Calculated properties

formula	symmetry	case	measured	theory	remark	result
CdAs2	#98	-1.6% [001] uniaxial strain	-	TASK	-	calculated min. direct gap 1.692 eV
MgPb2SnSe4	#12	P = 2 GPa	-	HSE06	-	calculated min. direct gap 0.857 eV
NaBiHf2O6	#44	ε = +2% along [001], all other strain components zero	-	LDA	-	calculated min. direct gap 3.445 eV
antiperovskite Sr3PbO	Pm-3m	+1% biaxial strain in the (110) plane	-	HISS+SOC	doubtful: the gap is so narrow that the bands may be crossed or inverted	calculated min. direct gap 0.097 eV
Ge2S3	#148	ε = +2% along [0001], all other strain components zero	-	HSE06	-	calculated min. direct gap 1.125 eV
In2AlSb3	#156	-	-	r2SCAN	-	calculated min. direct gap 0.550 eV
Rb2Ca2SbBi	#99	-	-	PBEsol+D3(BJ)	-	calculated min. direct gap 1.512 eV
TeP2O6F2	P-3	-	-	DD-r2SCANH	-	calculated min. direct gap 6.890 eV
B5P2AsBi2	#5	P = 10 GPa	-	LC-ωPBE	-	calculated min. direct gap 6.332 eV
Na3In3SeS5	#157	-	-	GW (G₀W₀@HSE06)	-	calculated min. direct gap 3.320 eV
MgHgZn2S4	#160	-	-	r2SCAN+rVV10	-	calculated min. direct gap 1.338 eV
Ba2HfS2Te2	#139	-	-	HSE06	-	calculated min. direct gap 0.849 eV
InSbS3	C2/m	-1% biaxial strain in the (100) plane	-	r2SCAN+rVV10	-	calculated min. direct gap 1.605 eV
HfZrGe2O8	#8	-	-	r2SCANh+SOC	-	calculated min. direct gap 5.564 eV
BeZnSTe	#160	ε = +1.6% along [0001], all other strain components zero	-	DD-RSH-CAM	-	calculated min. direct gap 1.810 eV
BaZrF6	Cmme	+3% biaxial strain in the (001) plane	-	evGW@r2SCAN	-	calculated min. direct gap 11.87 eV
B5N4P	I-4	+2.4% uniaxial strain along [001]	-	SOGGA11-X	-	calculated min. direct gap 6.623 eV
rock-salt ZnO	-	-0.5% [111] uniaxial strain	unstrained ZnO (wurtzite, P63mc): band gap = 3.2 eV	HISS	-	calculated min. direct gap 5.097 eV
ScInAl2N4	#115	-1.2% (100) biaxial strain	-	HSE06	-	calculated min. direct gap 3.218 eV
CdZn4O5	#160	+3% (0001) biaxial strain	-	r2SCAN	-	calculated min. direct gap 0.653 eV
HfTi2Pt4As4	#121	-	-	HSE06	-	calculated min. direct gap 1.328 eV
Sc4InGaN6	P2/m	-	-	HSE06	-	calculated min. direct gap 2.156 eV
Hf2Sn2PtS10	#164	-	-	HSE06	-	calculated min. direct gap 2.215 eV; hole eff. mass (directional harmonic avg.) 2.695 mₑ
BeGeN2	I-42d	-	BeGeN2 (Pmc21): band gap = 4.9 eV (powder, diffuse reflectance)	r2SCAN	-	calculated min. direct gap 3.842 eV
chalcopyrite AgGaS2	-	-1.5% (001) biaxial strain	unstrained AgGaS2 (I-42d): band gap = 2.73 eV	HSE06	-	calculated min. direct gap 2.251 eV
Sc2InAl3N6	P3m1	-	-	N12	-	calculated min. direct gap 1.884 eV
Ge5Si	#156	+0.8% [0001] uniaxial strain	-	PBEsol	-	calculated min. direct gap 0.260 eV
Ag2SiSe3	#15	in the Ag2SiS3 lattice	-	HSE06	-	calculated min. direct gap 0.539 eV
BaHOBr	P63mc	on the lattice of SrHOBr	-	r2SCAN	-	calculated min. direct gap 5.372 eV
RbMg4SbBi2	P4/mmm	on the lattice of CsMg4SbBi2	-	HISS	-	calculated min. direct gap 1.618 eV
KBrF2	P63/mmc	on the lattice of RbBrF2	-	HSE06	-	calculated min. direct gap 4.490 eV
Li2PbGeS4	#121	ε = +2.4% along [001], all other strain components zero	-	DD-r2SCANH	-	calculated min. direct gap 3.437 eV